Task: estimate the DFT-PBE result for NaNi₃C (P6/mmm, no. 191).
Answer: atomic volume 11 Å3/atom

Task: estimate the revPBE result for rock-salt ScN (Fm3̄m, no. 225).
Answer: atomic volume 12 Å3/atom
In the lab, it shows a volume of 10.94 Å³/atom (diffraction).

Q: What does PET-OMat-S (machine-learned potential) give for Ni₂In₃ (P3̄m1, no. 164) (at 6 GPa)?
A: The atomic volume is 17 Å3/atom.
As measured, Ni2In3 (P-3m1) at ambient pressure has a volume of 17.65 Å³/atom (diffraction).

Q: What does PET-OMat-S (machine-learned potential) give for berlinite (AlPO4) (P3221) (-1.5% uniaxial strain along [11-20])?
A: The atomic volume is 14 Å3/atom.
Experimentally, unstrained AlPO4 (P3221) has a volume of 12.88 Å³/atom (298 K, diffraction).

Q: What does DFT-PBE give for In₄P₃As (R3̄m, no. 166) (-0.8% biaxial strain in the (10-10) plane)?
A: The atomic volume is 22 Å3/atom.

Task: estimate the DFT-PBEsol result for CdZn₃O₄ (Pm, no. 6).
Answer: atomic volume 13 Å3/atom

Q: What does SevenNet-0 (machine-learned potential) give for half-Heusler ScNiBi (-0.8% biaxial strain in the (001) plane)?
A: The atomic volume is 20 Å3/atom.

Q: What does DFT-PBE give for CoP₃ (Im3̄, no. 204) (+0.75% biaxial strain in the (111) plane)?
A: The atomic volume is 15 Å3/atom.
In experiments on unstrained CoP3 (Im-3), the volume is 14.33 Å³/atom (diffraction).

Task: estimate the DFT-PBEsol result for KLiTa₂O₆ (R3, no. 146) (+2% uniaxial strain along [0001]).
Answer: atomic volume 12 Å3/atom

Task: estimate the MACE-MPA-0+D3(BJ) (machine-learned potential) result for TiSi₃O₈ (P6̄m2, no. 187) (P-6m2 order with 30% unlike pairs).
Answer: atomic volume 19 Å3/atom

Task: estimate the DFT-PBEsol result for MoZrN₂ (P6̄m2, no. 187).
Answer: atomic volume 11 Å3/atom

Task: estimate the PBE+U result for Fe2Tc2O7 (I41/amd).
Answer: atomic volume 12 Å3/atom

Q: What does CHGNet 0.3.0+D3(BJ) (machine-learned potential) give for perovskite BaZrS₃ (+3% biaxial strain in the (010) plane)?
A: The atomic volume is 25 Å3/atom.

Q: What does DFT (LDA) give for GaSe (C2/m, no. 12) (remark: doubtful: it relaxed to a cell whose proportions differ from the given one's by over 8%)?
A: The atomic volume is 23 Å3/atom.
In the lab, GaSe (P63/mmc) shows a volume of 24.13 Å³/atom (diffraction).

Q: What does DFT-PBEsol give for Hf₂Ta (P3m1, no. 156)?
A: The atomic volume is 20 Å3/atom.

Q: What does DFT-PBEsol give for HfZr₃O₈ (C2/m, no. 12) (at 8 GPa)?
A: The atomic volume is 11 Å3/atom.

Q: What does PET-OMat-S (machine-learned potential) give for Fe₄CuNi₂ (R3̄m, no. 166)?
A: The atomic volume is 12 Å3/atom.

Q: What does DFT-PBE give for β-CsCl (at 2 GPa)?
A: The atomic volume is 40 Å3/atom.
Measurements on CsCl (Fm-3m) at ambient pressure find a volume of 43.24 Å³/atom (diffraction).

Q: What does PET-OMat-S (machine-learned potential) give for TaNbO₅ (P2₁/m, no. 11) (+1.2% uniaxial strain along [010])?
A: The atomic volume is 14 Å3/atom.

Task: estimate the DFT-PBE result for Ga3N2As (I-4m2).
Answer: atomic volume 15 Å3/atom

Q: What does MACE-MPA-0+D3(BJ) (machine-learned potential) give for Zn₂PCl (P3m1, no. 156) (-3.6% biaxial strain in the (0001) plane)?
A: The atomic volume is 21 Å3/atom.

Q: What does DFT (r2SCAN) give for PbMg2SeTe2 (Imm2) (+1% uniaxial strain along [010])?
A: The atomic volume is 35 Å3/atom.

Q: What does MACE-MPA-0+D3(BJ) (machine-learned potential) give for vacancy-ordered double perovskite Cs₂SnCl₆ (Fm3̄m, no. 225)?
A: The atomic volume is 31 Å3/atom.
As measured, it has a volume of 30.97 Å³/atom (diffraction).

Q: What does DFT (LDA) give for Pb₃CdSeTe₃ (Pmmm, no. 47) (-2.4% uniaxial strain along [010])?
A: The atomic volume is 29 Å3/atom.